Computed values

| formula | space group | method | remark | calculated band gap [eV] | observed |
|---|---|---|---|---|---|
| EuTmCuS3 | Cmcm | DFT-HSE06 | 4f levels left out | 1.50 | - |
| monoclinic Cs5PuO6 (cesium plutonium oxide) | C2/m, no. 12 | DFT-HSE06 | - | 3.40 | - |
| monoclinic Pu2Br2Cl3 | C2/m, no. 12 | r²SCAN+rVV10 | - | 0.29 | - |
| trirutile iron tellurate | - | DFT-HSE06 | - | 3.31 | - |
| Gd3Ni2 | C2/m | DFT-r2SCAN | - | 0.00 | - |
| monoclinic KAuGeS3 | P21/c, no. 14 | r²SCAN+rVV10 | - | 2.51 | - |
| MoO3 | Pc | DFT-HSE06 | - | 3.53 | MoO3 (orthorhombic alpha-MoO3, Pnma): band gap 3.2 eV |
| orthorhombic Li2CaRhF8 (lithium calcium rhodium fluoride) | Cmmm, no. 65 | DFT-r2SCAN | - | 0.50 | - |